Compound & Space group & Theory & Remark & Result & measured \\
\hline
anti-La2O3-type Mg$_{3}$Sb$_{2}$ & - & r2SCAN+D4 & - & a 4.551 angstrom; length of lattice vector c 7.211 angstrom & a = 4.573, c = 7.229 Å (trigonal A-type La2O3 structure, 298 K) \\
monoclinic tetrahydroxydiborane & P2$_{1}$/c & PBE & it relaxed far from the starting structure & a 9.119 angstrom; cell length b 7.673 angstrom; length of lattice vector c 8.398 angstrom; interaxial angle β 128.22 deg & - \\
LaCuOS & P4/nmm & MS2 & - & a 3.956 angstrom; length of lattice vector c 8.469 angstrom & a = 4, c = 8.53 Å \\
pyrite-type MnSe2 & Pa-3 & BLYP & - & a 6.526 angstrom & a = 6.43 Å (cubic) \\
orthorhombic Bi$_{2}$Ga$_{4}$O$_{9}$ & Pbam & RPBE & - & a 8.181 angstrom; cell length b 8.568 angstrom; length of lattice vector c 6.059 angstrom & a = 7.93, b = 8.31, c = 5.92 Å (diffraction, on the paper's own axes) \\
KZn4(BO3)3 & P2/c & rVV10 & - & a 6.952 angstrom; cell length b 5.049 angstrom; length of lattice vector c 12.511 angstrom; interaxial angle β 92.48 deg & - \\
monoclinic Pr$_{2}$Te$_{4}$O$_{11}$ & C2/c & vdW-DF2 & - & a 13.133 angstrom; cell length b 5.410 angstrom; length of lattice vector c 16.893 angstrom; interaxial angle β 105.87 deg & - \\
D024 TiPd3 & P63/mmc & r2SCAN+D3 & - & a 5.474 angstrom; length of lattice vector c 8.940 angstrom & a = 5.49 Å (hP16) \\
calcite-type vanadium(III) borate & R$\bar{3}$c & optB86b-vdW & - & a 4.622 angstrom; length of lattice vector c 14.464 angstrom & a = 4.573, c = 14.32 Å (diffraction) \\
hexagonal ZrIrSn & P$\bar{6}$2c & optB88-vdW & - & a 7.387 angstrom; length of lattice vector c 7.403 angstrom & a = 7.321, c = 7.322 Å (single crystal, single-crystal X-ray diffraction) \\
A15 V$_{3}$Ir & - & PBEsol & - & a 4.729 angstrom & a = 4.785 Å (Cr3Si type) \\
cubic HoPt$_{3}$ & Pm$\bar{3}$m & RPBE & - & a 4.139 angstrom & a = 4.058 Å (diffraction) \\
monoclinic KYbSiS$_{4}$ & P2$_{1}$ & r2SCAN+rVV10 & - & a 6.351 angstrom; cell length b 6.565 angstrom; length of lattice vector c 8.435 angstrom; interaxial angle β 107.77 deg & a = 6.316, b = 6.557, c = 8.571 Å (single crystal, 298 K, single-crystal X-ray diffraction, on the paper's own axes) \\
LaCuOTe & P4/nmm & r2SCAN+rVV10 & - & a 4.164 angstrom; length of lattice vector c 9.277 angstrom & a = 4.181, c = 9.344 Å \\
rutile manganous fluoride & - & revPBE+D3 & D3 may have made this false & a 4.910 angstrom; length of lattice vector c 3.337 angstrom & a = 4.874, c = 3.31 Å (rutile, 295 K, neutron diffraction) \\
zinc-blende gallium monophosphide & - & HSE06 & - & a 5.464 angstrom & a = 5.448 Å (zincblende, X-ray powder diffraction) \\
tetragonal SrCu$_{2}$O$_{2}$ & I4$_{1}$/amd & rev-vdW-DF2 & - & a 5.465 angstrom; length of lattice vector c 9.845 angstrom & a = 5.48 Å (single crystal, X-ray diffraction) \\
tetragonal cadmium silicon diphosphide & I$\bar{4}$2d & r2SCAN0 & - & a 5.675 angstrom; length of lattice vector c 10.442 angstrom & a = 5.678 Å \\
orthorhombic IrGe & Pnma & MS2 & - & a 5.540 angstrom; cell length b 3.533 angstrom; length of lattice vector c 6.230 angstrom & a = 5.605, b = 3.484, c = 6.296 Å (orthorhombic MnP-type, Pnma setting, single crystal X-ray diffraction, on the paper's own axes) \\
type-II clathrate Na$_{3}$Si$_{17}$ & - & HSEsol & - & a 14.636 angstrom & a = 14.717 Å (single crystal, X-ray diffraction from) \\
NbMn2 & P63/mmc & rVV10 & - & a 4.836 angstrom; length of lattice vector c 7.951 angstrom & a = 4.89, c = 8 Å (C14, powder, second phase present, XRD Rietveld) \\
triclinic CuWO4 & P-1 & vdW-DF3-opt2 & - & a 4.700 angstrom; cell length b 4.897 angstrom; length of lattice vector c 5.906 angstrom; interaxial angle alpha 87.61 deg; interaxial angle β 82.54 deg; interaxial angle gamma 87.19 deg & a = 4.709, b = 5.845, c = 4.884 Å (triclinic cuproscheelite, powder x-ray diffraction, on the paper's own axes) \\
wurtz-kesterite Li$_{2}$ZnSnSe$_{4}$ & - & LDA & - & a 6.596 angstrom; cell length b 6.930 angstrom; length of lattice vector c 10.502 angstrom; interaxial angle β 128.87 deg & a = 6.685, b = 7.03 Å (single crystal, 296 K, single-crystal X-ray diffraction, on the paper's own axes) \\
wurtzite BeO & P63mc & LAK & - & a 2.703 angstrom; length of lattice vector c 4.390 angstrom & a = 2.698, c = 4.38 Å (hexagonal) \\